Computed values

Q: What does r2SCAN+rVV10 give for the (110) AgZn2InTe4 surface (space group I-42m, no. 121) (terminated by Zn2Te2 over AgInTe2, from the bulk band edges)?
A: The ionization potential is 5.35 eV.

Q: What does r2SCAN meta-GGA give for the (10-10) LaMg2ZnP3 surface (space group P63/mmc, no. 194) (terminated by Mg2P (out of Mg2ZnP3) over ZnP2 (out of Mg2ZnP3) and 2 La, from the bulk band edges)?
A: The ionization potential is 4.54 eV.

Q: What does r2SCAN meta-GGA give for the (110) surface of Ta3N5 (space group Cmcm) (ending in 2 N over N, from the bulk band edges)?
A: The ionization potential is 5.83 eV.
Measurements on Ta3N5 (orthorhombic, Cmcm) find an ionisation energy of 6.2 eV (nanostructure, UPS).

Q: What does HSE06 hybrid DFT give for the (100) K2Zn2Si8O19 surface (space group C2, no. 5) (terminated by O over ZnSiO, from the bulk band edges)?
A: The ionization potential is 7.59 eV.

Task: estimate the HSE06 hybrid DFT result for the (001) surface of SrZr(PO4)2 (space group P-1) (ending in 2 O over P, from the bulk band edges).
Answer: ionization potential 9.21 eV

Q: What does HSE06 hybrid DFT give for the (10-1) face of Sc2Se3 (scandium sesquiselenide) (space group C2/c, no. 15) (terminated by Sc2Se3 over Sc2Se3, from the bulk band edges)?
A: The ionization potential is 5.71 eV.

Q: What does r2SCAN+rVV10 give for the (001) C14H14MnN2O5S2 surface (space group C2/c, no. 15) (terminated by H (out of CHS) over half a plane of H, CS (out of CHS), H, C, 2 C, O, CH, C, HO, C, N, H, H, MnO, H, H, N, C, HO, C, CH, O, 2 C, C, H and CHS, from the bulk band edges)?
A: The ionization potential is 4.01 eV.

Task: estimate the r2SCAN meta-GGA result for the (010) CaAgF3 surface (space group Pnma, no. 62) (terminated by half a plane of AgF over F, from the bulk band edges).
Answer: ionization potential 6.75 eV

Q: What does r2SCAN meta-GGA give for the (101) Nb2Ir2InSb surface (space group I-42d, no. 122) (terminated by NbSb over Ir, from the bulk band edges)?
A: The ionization potential is 4.35 eV.

Task: estimate the r2SCAN meta-GGA result for the (010) surface of Al2Se3 (space group Cc) (ending in AlSe3 over Al, from the bulk band edges).
Answer: ionization potential 6.51 eV

Q: What does HSE06 hybrid DFT give for the (010) BeGeN2 surface (space group Pna21, no. 33) (terminated by BeGeN2 over BeGeN2, from the bulk band edges)?
A: The ionization potential is 6.88 eV.

Task: estimate the HSE06 hybrid DFT result for the (001) alpha-cristobalite gallium(III) phosphate surface (terminated by half a plane of Ga over O, from the bulk band edges).
Answer: ionization potential 9.70 eV

Task: estimate the r2SCAN meta-GGA result for the (100) face of LiAlCl4 (lithium aluminium chloride) (space group P21/c, no. 14) (terminated by Cl over Cl and Al, from the bulk band edges).
Answer: ionization potential 8.97 eV

Task: estimate the r2SCAN+rVV10 result for the (11-20) Sn3GeTe4 surface (space group R3m, no. 160) (terminated by half a plane of Sn2Te2 over SnGeTe2, from the bulk band edges).
Answer: ionization potential 4.09 eV

Task: estimate the HSE06 hybrid DFT result for the (10-14) AgCoS2 surface (space group R-3m, no. 166) (terminated by S over AgCo, from the bulk band edges).
Answer: ionization potential 5.41 eV

Q: What does HSE06 hybrid DFT give for the (100) RbCrI3 surface (space group C2/c, no. 15) (terminated by I over Rb, from the bulk band edges)?
A: The ionization potential is 5.33 eV.